Calculated properties

| crystal | space group | case | method | volume [Å³ per atom] | experiment |
|---|---|---|---|---|---|
| Ta5Si0.75Ga2.25 | I4/mcm | random alloy | r2SCAN | 16.4 | - |
| MoN (molybdenum nitride) | Pm-3m | - | r2SCAN | 11.4 | MoN (P63mc): volume 10.01 Å³/atom (diffraction) |